Calculated properties

Within PBE, Co1 Hf1 Ni1 Si2 (I4̄m2, No. 119) (+3% uniaxial strain along [001], other dimensions held) is found to have a density of states within about 0.2 eV of the Fermi level of 0.618 states/eV per atom, a spin polarisation near the Fermi level of 10.14 %, a largest spin moment on one atom of 0.482 μB, an energy relative to the unstrained cell of 10.55 meV/atom and a uniaxial stress, positive in tension of 8.260 GPa.
In1 O6 Sr2 V1 (P4/mmm, No. 123) was studied in PET-MAD-S 1.6 (machine-learned potential) (remark: without LO-TO splitting), where its highest zone-center phonon equals 807 cm⁻¹.
W2MoO9 (P-3m1) (+1.6% uniaxial strain along [0001]) was studied in PBEsol (remark: doubtful: the gap is so narrow that the bands may be inverted), where its electron effective mass equals 0.22 electron masses.
Ba2 Se6 Ti1 Zr1 (P3̄m1, No. 164) was studied in RPBE, where its density of states within about 0.2 eV of the Fermi level equals 0.288 states/eV per atom.
Within PET-MAD-S 1.6 (machine-learned potential), MnP-type zirconium monotelluride is found to have a volume of 24.9 Å³ per atom. In experiments on it, the volume is 24.20 Å³/atom (293 K, diffraction).
gamma-copper(I) iodide was studied in PBE, where its electron effective mass equals 0.15 electron masses. Experiment gives it an electron mass of 0.33 m_e (from emission band temperature shift, exciton-electron collision emission).
Within PBE, GaAlN2 (P3m1) (-1% biaxial strain in the (0001) plane) is found to have a lowest optical phonon at the zone centre (negative if imaginary) of 115.0 cm⁻¹, a mean electronic relative permittivity of 5.155, a long-wavelength refractive index (mean over directions) of 2.270 and a birefringence (extraordinary less ordinary index) of 0.051. In the lab, Al0.5Ga0.5N (alloy, P63mc) shows an electronic permittivity of 4.4 (film, in the basal plane, infrared ellipsometry).
Cd1 Na1 Sb1 (Pnma, No. 62) (-1.2% biaxial strain in the (100) plane) was studied in r2SCAN, where its volume equals 26.5 Å³ per atom.
Within SevenNet-0 (machine-learned potential), RbZn2BO3H2 (R32) (remark: doubtful: it relaxed to a cell whose proportions differ from the given one's by over 8%) is found to have a lowest optical phonon at the zone centre (negative if imaginary) of 35.81 cm⁻¹.
Within PBE, Ag1 Ga1 O1 S1 (R3m, No. 160) is found to have a density of states within about 0.2 eV of the Fermi level of 0.109 states/eV per atom.
Within AM05, Cr1 N2 Nb1 (P4/mmm, No. 123) (no spin) (remark: doubtful: it includes the strain energy of another functional's geometry) is found to have an energy relative to the ferromagnetic start of 346.6 meV per Cr atom.
Within LDA, thallium bismuth sulfide (TlBiS₂) (R3̄m, No. 166) (-3.6% uniaxial strain along [11-20]) is found to have a lowest optical phonon at the zone centre (negative if imaginary) of 51.35 cm⁻¹.
Within CHGNet 0.3.0 (machine-learned potential), Cd1 O8 W2 Zn1 (P2, No. 3) (+3% uniaxial strain along [010]) is found to have an energy relative to the unstrained cell of 2.358 meV/atom and a uniaxial stress, positive in tension of 1.902 GPa.
Al (Fm-3m) was studied in r2SCAN, where its density of states within about 0.2 eV of the Fermi level equals 0.356 states/eV per atom, its mean Fermi velocity equals 15.29 10⁵ m/s, its shear modulus (Hill average) equals 44.55 GPa, its Young's modulus (Hill average) equals 115.3 GPa, its elastic constant C11 equals 145.0 GPa and its elastic constant C12 equals 67.06 GPa. Experiment gives it a shear modulus of 27 GPa (291 K), a Young's modulus of 68.9 GPa (fcc), a C11 of 106.8 GPa (single crystal, 298 K, adiabatic) and a C12 of 61.3 GPa (cubic, single crystal, 298 K).
Ge1 Mg2 O6 Sn1 (R3, No. 146) was studied in PBEsol, where its electron effective mass equals 0.31 electron masses.
Nb2TiVS8 (Cm) was studied in PBEsol, where its density of states within about 0.4 eV of the Fermi level equals 0.468 states/eV per atom, its spin polarisation near the Fermi level equals 15.19 % and its largest spin moment on one atom equals 0.669 μB.
A two-dimensional crystal of Sn1 Te4 Ti1 was studied in PBEsol, where its density of states within about 0.2 eV of the Fermi level equals 0.467 states/eV per atom.
O5 Sb1 Ta1 (Pm, No. 6) was studied in PBE, where its formation energy equals -1.87 eV per atom.
C2 Si1 Ta1 (P6₃mc, No. 186) was studied in revPBE (remark: doubtful: it includes the strain energy of another functional's geometry), where its formation energy equals 0.07 eV per atom.
Within MACE-MPA-0 (machine-learned potential), Mo1 O6 Te1 (P4/mbm, No. 127) is found to have a volume of 13.5 Å³ per atom.
Within PBEsol, ordered Hf₀.₅Ti₀.₅O₂ (R3̄m, No. 166) is found to have a density of 8.161 g/cm³, a mean distance to the nearest neighbour of 2.088 Å, a lattice constant a of 3.491 Å, a lattice constant c of 16.79 Å and a mean distance from the Ti site to its 8 nearest neighbours of 2.097 Å. When Hf0.5Ti0.5O2 (Pbcn) is measured, the density is 7.21 g/cm³.
alpha-TeVO4 (P21/c) (+4.5% uniaxial strain along [100], other dimensions held) was studied in PBE, where its largest spin moment on one atom equals 0.994 μB, its energy relative to the unstrained cell equals 6.785 meV/atom and its uniaxial stress, positive in tension equals 3.870 GPa.
Co2 Ni1 Pt1 (Pmmm, No. 47) was studied in revTPSS (remark: doubtful: it includes the strain energy of another functional's geometry), where its formation energy equals -0.03 eV per atom.
Within PBEsol, silver metagermanate (Ag₂GeO₃) (Cmc2₁, No. 36) (on the lattice of Na2GeO3) is found to have a calculated band gap of 0.00 eV. When unstrained Ag2GeO3 (phase not stated) is measured, the band gap is 1.8 eV.
Within GW (G₀W₀@LDA), ordered Ge₀.₅Si₀.₅C (P4̄m2, No. 115) is found to have a calculated band gap of 2.36 eV.
Within Tersoff (force field), SiGe (Cm) (-1.6% biaxial strain in the (010) plane) is found to have a lowest optical phonon at the zone centre (negative if imaginary) of 141.2 cm⁻¹.
Within HSE06, platinum ditelluride (PtTe₂) (P3̄m1, No. 164) (on the lattice of VTe2) is found to have a calculated band gap of 0.00 eV. Measurements on PtTe2 (1T monolayer, P-3m1) find a band gap of 0.51 eV (monolayer, film, scanning tunneling spectroscopy).
Within PET-OMAD-S (machine-learned potential), Mo3 Nb3 W1 (R3m, No. 160) is found to have a volume of 16.7 Å³ per atom.
Bi2 Cd1 Si1 (P4̄m2, No. 115) was studied in PBEsol, where its formation energy equals 0.27 eV per atom.
SiWN2 (P3m1) was studied in PET-OMat-S (machine-learned potential), where its bulk modulus equals 278 GPa.
NbW3S8 (P-6m2) was studied in revPBE (remark: doubtful: the average over energy may be far from the value at the Fermi level itself, and can even change the other way), where its density of states within about 0.4 eV of the Fermi level equals 0.186 states/eV per atom.
ordered Sn₀.₂Si₀.₈C (R3m, No. 160) was studied in GFN1-xTB (tight binding), where its bulk modulus equals 199 GPa.